Computed values

V4C2N (P2/c, #13) was studied in r2SCAN meta-GGA, where its volumetric mass density equals 5.82 g cm⁻³, its decomposition energy ΔE_d (compound minus competing phases) equals 40 meV atom⁻¹, its E_coh equals 6.34 eV atom⁻¹ and its D(E_F) equals 0.62 per eV per atom.
Within HSE06 hybrid DFT, B7C2N7 (R3m, #160) is found to have a theoretical band gap of 5.2 eV.
Rb2NaLuBr6 (P21/c) was studied in HSE06 hybrid DFT, where its theoretical direct band gap equals 5.66 eV.
Within r2SCAN+D4, ClO2 (chlorine(IV) oxide) (P-1, #2) is found to have a ΔE_f of 0.1 eV atom⁻¹.
HfPt2CdSb2 (I-42d) was studied in r2SCAN meta-GGA, where its ΔE_f equals -0.7 eV atom⁻¹.
RbCrZrF7 (Cmcm) was studied in r2SCAN+U, where its volumetric mass density equals 3.93 g cm⁻³ and its decomposition energy ΔE_d (compound minus competing phases) equals 24 meV atom⁻¹.
KCrF3 (potassium trifluorochromate(II)) (I4/mcm, #140) was studied in r2SCAN meta-GGA, where its largest local moment equals 3.08 μ_B, its saturation magnetization equals 0.00 T and its FM stabilisation energy against the most favourable competing order equals -6 meV per magnetic atom. Measurements on KCrF3 (C2/m) find an ordered moment of 3.34 μB (for Cr, at 10 K, by neutron diffraction, on a polycrystal).
Within r2SCAN meta-GGA, TaMg2N3 (C2/m, #12) is found to have a net magnetization of 0.0 μ_B/atom.
β-dimolybdenum nitride was studied in DFT (PBE), where its net magnetization equals 0.0 μ_B/atom.
Within DFT (PBE), K2TiF6 (potassium hexafluorotitanate(IV)) (P-3m1, #164) is found to have a ΔE_f of -3.3 eV atom⁻¹.
β-disodium disulfide was studied in r2SCAN meta-GGA, where its net magnetization equals 0.0 μ_B/atom.
MnCuLiS2 (P21/m, #11) was studied in r2SCAN meta-GGA, where its largest local moment equals 3.97 μ_B, its saturation magnetization equals 0.00 T and its FM stabilisation energy against the most favourable competing order equals -207 meV per magnetic atom.